Simulation summary

[DFT-r2SCAN] Ti3Ir2Pt [P4/mmm], +1.2% biaxial strain in the (001) plane: lowest zone-center optical phonon frequency (negative if imaginary) = 60.70 cm^-1
[PET-OMat-S (machine-learned potential)] GaSbS2 [P2/c]: largest normal-mode wavenumber at the simulation cell's Brillouin-zone center = 335.5 cm^-1
[PBE0-1/3] Sn₃Si₂Ge [Imm2], -1.5% biaxial strain in the (001) plane: calculated bandgap energy = 1.81 eV
[r²SCAN+SOC] YRh3Al2 [P6/mmm]: volume per atom = 16.7 Å³/atom
[DFT-r2SCAN] tiemannite (mercury selenide), -2% biaxial strain in the (111) plane: total energy per atom referenced to zero strain = 6.037 meV atom⁻¹, mean in-plane stress (negative in compression) = -1.612 GPa
[DFT (LDA)] ZrS₃ (zirconium trisulfide) [P2₁/m], +1% uniaxial strain along [100]: calculated direct gap Eg,dir = 1.017 eV; vs experiment: unstrained ZrS3 (ZrSe3 type, P21/m): smallest direct gap 2.57 eV (single crystal, E perpendicular to b, optical absorption)
[PET-OMAD-S (machine-learned potential)] T′-phase lanthanum cuprate, -1% biaxial strain in the (001) plane: volume per atom = 14.1 Å³/atom; vs experiment: unstrained La2CuO4 (Cmce): volume 13.58 Å³/atom (diffraction)
[HISS] TaMo₂ [Cmcm]: volume per atom = 16.1 Å³/atom
[DFT-PBEsol] Nb₄Co [Fmmm]: D(E) averaged from about 0.2 eV below to about 0.2 eV above EF = 1.192 states/eV per atom, G_VRH = 51.12 GPa, aggregate Young's modulus Y (VRH) = 140.9 GPa, Voigt-Reuss-Hill Poisson ratio ν_VRH = 0.379, aggregate compressional wave velocity VP = 5.412 km s⁻¹, speed of sound (shear waves, polycrystal) = 2.392 km s⁻¹
[DFT-r2SCAN] LuMgNO [P4/mmm], +1% biaxial strain in the (110) plane: calculated direct gap Eg,dir = 1.289 eV
[DFT-PBEsol] MgZn₄S₅ [I4̄]: static εr = 8.5
[PET-MAD-S 1.6+D3(BJ) (machine-learned potential)] K₄InIBr₄ [I4/m]: ΔHf = -1.84 eV atom⁻¹
[optB86b-vdW] Nb₂WMo [Fm3̄m]: D(E) averaged from about 0.2 eV below to about 0.2 eV above EF = 0.587 states/eV per atom, average electron speed at the Fermi level = 8.144 10⁵ m/s
[TPSSh] Hg₂Cd₃S₄Se [R3m], on the lattice of Hg2Zn3S4Se: calculated direct gap Eg,dir = 0.758 eV
[GFN1-xTB (tight binding)] anatase TiO2 [I41/amd], -0.75% uniaxial strain along [100]: calculated direct gap Eg,dir = 1.753 eV; vs experiment: unstrained TiO2 (anatase, I41/amd): smallest direct gap 3.5 eV
[DFT-PBEsol] HfZrCu₂ [P4mm] (remark: without LO-TO splitting): ω_max(Γ) = 206 cm^-1